{"compound": "SrCd₂Ag", "space_group": "P4/mmm", "method": "DFT (PBEsol)", "remark": "doubtful", "density of states within about 0.2 eV of the Fermi energy [states/eV per atom]": 0.477}
{"compound": "CsCl-type MgPd", "space_group": "Pm3̄m", "method": "DFT (r2SCAN)", "remark": "without LO-TO splitting", "highest phonon wavenumber at q = 0 (without LO–TO splitting) [cm^-1]": 244}
{"compound": "tetragonal LaOF", "measured": "volume 16.32 Å³/atom (diffraction)", "method": "DFT (PBEsol)", "cell volume per atom [Å³ per atom]": 15.9}
{"compound": "Li₄Au₂InSn", "space_group": "R3m", "method": "MACE-MPA-0 (machine-learned potential)", "E_f [eV per atom]": -0.51}
{"compound": "B₂NAs", "space_group": "C2/m", "method": "rVV10", "density of states within about 0.2 eV of the Fermi energy [states/eV per atom]": 0.146}
{"compound": "CoCl₂", "space_group": "C2/m", "system": "cell parameters taken from MnCl₂", "method": "rev-vdW-DF2", "mean nearest-neighbour distance [Å]": 2.456, "average of the 6 shortest interatomic distances from the Co site [Å]": 2.456}
{"compound": "YZrPt₄", "space_group": "F4̄3m", "system": "under an applied pressure of 15 GPa", "method": "DFT (PBEsol)", "unit-cell parameter a [Å]": 7.357, "ρ [g/cm3]": 16.02, "mean nearest-neighbour distance [Å]": 2.750, "minimum distance from Zr to its nearest neighbors [Å]": 3.050, "maximum first-shell bond length around zirconium [Å]": 3.186, "relative volume change [%]": -6.122}
{"compound": "MgZnO₂", "space_group": "P3m1", "system": "-0.8% equibiaxial strain in (0001)", "measured": "MgZnO2 (alloy, P63mc): band gap 4.5 eV (film)", "method": "HSE06+D4", "calculated smallest valence-to-conduction band gap at the same k-point [eV]": 3.076}